First-principles data

Compound  Symmetry  Case  Method  Remark  Result  experiment
LaMnSi₂  Cmcm  biaxially strained by +3.6% in the (100) plane, cell otherwise fixed  DFT-PBE  -  density of states within about 0.2 eV of the Fermi level 0.448 states/eV per atom; spin polarisation near the Fermi level -12.12 %; largest spin moment on one atom 2.057 μB; mean in-plane stress, positive in tension 7.127 GPa  unstrained LaMnSi2 (TbFeSi2 type, Cmcm): ordered moment 2.07 μB (for Mn, neutron diffraction)
Pb₂HfTiO₆  P4/mmm  -  DFT-PBE  -  calculated smallest direct gap 2.271 eV  -
In₂SeS  -  two-dimensional structure, under an in-plane biaxial strain of +1.5%  DFT-PBEsol  doubtful  hole mass (harmonic mean over directions) 3.590 m_e  -
SrZrO3  Imma  -  HSE06@PBE  -  calculated band gap 5.5 eV  -
wurtzite boron arsenide  -  biaxially strained by +1% in the (0001) plane  WC  -  volume 14 Å³/atom  unstrained BAs (F-43m): volume 13.63 Å³/atom (diffraction)
Sr₂HfTaO₆  P4/mmm  -  vdW-DF-cx  -  density of states within about 0.2 eV of the Fermi level 0.203 states/eV per atom  -
TaWCN  Pmn2₁  -  DFT (LDA)  -  density of states within about 0.2 eV of the Fermi level 0.099 states/eV per atom  -
beta-diplatinum silicide  -  +3% uniaxial strain parallel to [1-100]  DFT-PBEsol  -  volume 14 Å³/atom  unstrained Pt2Si (I4/mmm): volume 15.49 Å³/atom (diffraction)